Computed values

HfSn, (11-20) film, about 8 Å thick by DFT (PBEsol) → lattice constant a 5.232 Å, lattice constant b 5.527 Å, mean distance to the nearest neighbour 2.964 Å, height between the outermost atoms 6.504 Å
Sb2STe2, point defect Si_Sb (5-fold site) in a sheet, site fraction 1/12 by DFT (PBE) → lattice constant a 4.131 Å, lattice constant b 15.09 Å, height between the outermost atoms 7.173 Å, mean distance from the doped site to its 5 nearest neighbours 2.808 Å, change in area per atom -0.271 %
monoclinic Pb2Ti2P3F3 (space group P2/m) by DFT (PBEsol) → lattice constant a 3.916 Å, lattice constant b 8.926 Å, lattice constant c 4.951 Å
rock-salt HfN (space group Fm-3m), Zr substituting for Hf, 12.5% Zr by DFT (PBE) → lattice constant a 4.554 Å, mean distance from the doped site to its 6 nearest neighbours 2.301 Å, change in volume per atom 0.367 %
trigonal NbPt2Se6 (space group P-3m1), point defect Bi_Pt, 12.5% Bi doping by rev-vdW-DF2 → lattice constant a 3.687 Å, lattice constant c 17.02 Å, mean distance from the doped site to its 6 nearest neighbours 2.792 Å, change in volume per atom 3.091 %
monoclinic GeSi5 (space group Cm), point defect Sb_Ge (site 1 of 2), 16.7% Sb doping by DFT (r2SCAN) → lattice constant a 10.79 Å, lattice constant b 3.914 Å, lattice constant c 12.66 Å, mean distance from the doped site to its 4 nearest neighbours 2.581 Å, change in volume per atom 1.163 %
rhombohedral Zr2CN (space group R-3m), point defect S_N, site fraction 1/7 by DFT (PBEsol) → lattice constant a 3.295 Å, lattice constant c 16.18 Å, mean distance from the doped site to its 6 nearest neighbours 2.474 Å, change in volume per atom 3.114 %
rhombohedral Zr4MoC5 (space group R-3m) by DFT (PBE) → lattice constant a 3.278 Å, lattice constant c 40.12 Å
monoclinic LiCuAg6O4 (space group C2) by DFT (PBE) → lattice constant a 8.546 Å, lattice constant b 9.753 Å, lattice constant c 5.846 Å
cubic LiRh2As (space group Fm-3m) by DFT (PBEsol) → lattice constant a 5.851 Å
monoclinic TaWSe4 (space group C2/m) by PBE+D3(BJ) → lattice constant a 25.94 Å, lattice constant b 3.354 Å, lattice constant c 5.814 Å, density 9.169 g/cm³, mean distance to the nearest neighbour 2.552 Å, β of the conventional cell 102.9 °; vs observed: W0.50Ta0.50Se2 (alloy, CdCl2 type, R-3m): density = 8.999 g/cm³ (powder, X-ray density)
Si (silicon) by DFT (PBE) → lattice constant a 5.468 Å; vs observed: a = 5.43 Å (diamond, 300 K)
tetragonal TaRu2Al (space group P4/mmm), point defect Ag_Ru, site fraction 1/16 by DFT (PBEsol) → lattice constant a 3.088 Å, lattice constant c 6.081 Å, mean distance from the doped site to its 14 nearest neighbours 2.878 Å, change in volume per atom 0.971 %
trigonal HfZr2CN2 (space group P-3m1) by DFT (PBEsol) → lattice constant a 3.240 Å, lattice constant c 7.918 Å
trigonal Ga3Al3N5P (space group P3m1) by DFT (r2SCAN) → lattice constant a 3.248 Å, lattice constant c 16.07 Å
rhombohedral Ni2AgSn (space group R-3m), (111) biaxial strain, ε∥ = +1.6% by DFT (PBE) → lattice constant a 4.449 Å, lattice constant c 10.61 Å
orthorhombic Li3AgPd2H4 (space group Amm2) by DFT (r2SCAN) (remark: doubtful) → lattice constant a 4.406 Å
trigonal In3PAsSb (space group P3m1) by DFT (PBEsol) → lattice constant a 4.355 Å, lattice constant c 10.71 Å, density 5.402 g/cm³, mean distance to the nearest neighbour 2.626 Å, shortest distance between two atoms 2.543 Å
rhombohedral Ga5AsSb4 (space group R3m) by DFT (PBEsol) → lattice constant a 4.262 Å, lattice constant c 52.16 Å
NiO (space group Fm-3m), Cr substituting for Ni, 1 in 16 by DFT (PBE) (remark: not the ground state) → lattice constant a 4.224 Å, mean distance from the doped site to its 6 nearest neighbours 2.038 Å, change in volume per atom 0.774 %
orthorhombic Sn4Ge2HfSiO16 (space group Fmmm) by DFT (PBE) → lattice constant a 6.213 Å, lattice constant b 13.09 Å, lattice constant c 13.35 Å
In2AlGaS6 (space group R3) by DFT (PBEsol) → lattice constant a 6.330 Å, lattice constant c 16.93 Å
orthorhombic CoNiSi4 (space group Pmmn) by DFT (PBEsol) → lattice constant a 3.766 Å, lattice constant b 5.341 Å, lattice constant c 7.545 Å, density 5.032 g/cm³, mean distance to the nearest neighbour 2.291 Å, shortest distance between two atoms 2.277 Å
rhombohedral SnI2 (tin diiodide) (space group R-3m) by rVV10 → lattice constant a 4.532 Å, density 4.951 g/cm³, mean distance to the nearest neighbour 3.234 Å, mean distance from Sn to its 6 nearest neighbours 3.234 Å; vs observed: SnI2 (C2/m): density = 5.28 g/cm³ (298 K)
rhombohedral Bi2TeSe (space group R-3m) by DFT (PBEsol) → lattice constant a 4.670 Å, lattice constant c 18.68 Å, density 8.817 g/cm³, mean distance to the nearest neighbour 3.074 Å, shortest distance between two atoms 3.032 Å
monoclinic In8RuP6As3 (space group Cm), closely spaced impurity pair by DFT (PBEsol) → lattice constant a 15.44 Å, lattice constant b 12.45 Å, lattice constant c 9.858 Å, shortest distance between the two Ru atoms 3.849 Å
BeSO4 (space group I-4) by DFT (PBEsol) → lattice constant a 4.529 Å, lattice constant c 6.931 Å; vs observed: a = 4.493, c = 6.894 Å (tetragonal)
B2 MnZn (space group Pm-3m) by DFT (PBE) → lattice constant a 3.026 Å; vs observed: a = 3.07 Å (diffraction)
InGa3As4 (space group P-43m), Si substituting for As, 6.25% Si by DFT (r2SCAN) → lattice constant a 5.775 Å, mean distance from the doped site to its 4 nearest neighbours 2.433 Å, change in volume per atom -0.218 %
rhombohedral InGaSSe (space group R3m), point defect Pb_In, site fraction 1/7 by PBE+D3(BJ) → lattice constant a 3.843 Å, lattice constant c 24.09 Å, mean distance from the doped site to its 4 nearest neighbours 2.975 Å, change in volume per atom 1.855 %
tetragonal In2AlSb3 (space group I-4m2) by DFT (PBE) → lattice constant a 4.604 Å, lattice constant c 19.43 Å
MnBi2Se2Te2, point defect Zr_Bi in a sheet, site fraction 1/8 by DFT (PBE) → lattice constant a 4.216 Å, height between the outermost atoms 10.61 Å, mean distance from the doped site to its 3 nearest neighbours 2.646 Å, change in area per atom -0.796 %